YSc₃Sb₃Te (Amm2, #38) | r2SCAN | cell parameter a 4.221 Å | cell length b 11.96 Å | lattice parameter c 8.445 Å | D_calc 5.585 g/cm3 | mean nearest-neighbour (NN) spacing 2.937 Å
SnSi₃C₂Ge₂ (Cm, #8), under 1.5 GPa | r2SCAN | cell parameter a 11.25 Å | cell length b 3.159 Å | lattice parameter c 7.200 Å | D_calc 4.882 g/cm3 | mean nearest-neighbour (NN) spacing 2.069 Å | shortest Ge–neighbor distance in the first coordination shell 2.341 Å
titanium indium nitride Ti₂InN (P6₃/mmc, #194) | r2SCAN | cell parameter a 3.073 Å | lattice parameter c 14.04 Å | D_calc 6.495 g/cm3 | mean nearest-neighbour (NN) spacing 2.318 Å | shortest Ti–neighbor distance in the first coordination shell 2.099 Å | longest Ti–neighbour distance in the first coordination sphere 2.099 Å [expt.: a = 3.07, c = 13.97 Å (hexagonal), density = 6.54 g/cm³ (hexagonal, X-ray density)]
tin gallium sulfide SnGa₄S₇ (Pc, #7) | r2SCAN | cell parameter a 7.308 Å | cell length b 6.414 Å | lattice parameter c 12.51 Å | D_calc 3.672 g/cm3 | mean nearest-neighbour (NN) spacing 2.295 Å | β (conventional cell) 106.3 ° [expt.: a = 7.269, b = 6.361, c = 12.408 Å (293 K, X-ray diffraction, on the paper's own axes), density = 3.757 g/cm³ (monoclinic, calculated from X-ray cell)]
magnesium lanthanum arsenide Mg₂LaAs₂ (P-3m1, #164), +3% equibiaxial strain in (0001) | r2SCAN | cell parameter a 4.502 Å | lattice parameter c 7.098 Å | D_calc 4.497 g/cm3 | mean nearest-neighbour (NN) spacing 2.784 Å | shortest La–neighbor distance in the first coordination shell 3.184 Å | longest La–neighbour distance in the first coordination sphere 3.184 Å
Al₇P₂As₃Bi₂ (R3m, #160) | r2SCAN | cell parameter a 4.096 Å | lattice parameter c 70.73 Å | D_calc 4.332 g/cm3 | mean nearest-neighbour (NN) spacing 2.471 Å | shortest P–neighbor distance in the first coordination shell 2.366 Å | longest P–neighbour distance in the first coordination sphere 2.464 Å
Sr2ZrO2S2 (I4/mmm) | HSE06 | cell parameter a 4.186 Å | lattice parameter c 15.42 Å | D_calc 4.457 g/cm3 | mean nearest-neighbour (NN) spacing 2.476 Å
Bi2Te3 (P-3m1), +2% biaxial strain in the (0001) plane | HSE06+D3 | cell parameter a 4.451 Å | lattice parameter c 10.61 Å | D_calc 7.301 g/cm3 | mean nearest-neighbour (NN) spacing 3.100 Å | shortest Te–neighbor distance in the first coordination shell 3.060 Å | longest Te–neighbour distance in the first coordination sphere 3.260 Å [expt.: unstrained Bi2Te3 (tellurobismuthite, Bi2Te2S type, R-3m): density = 7.862 g/cm³ (298 K, X-ray diffraction)]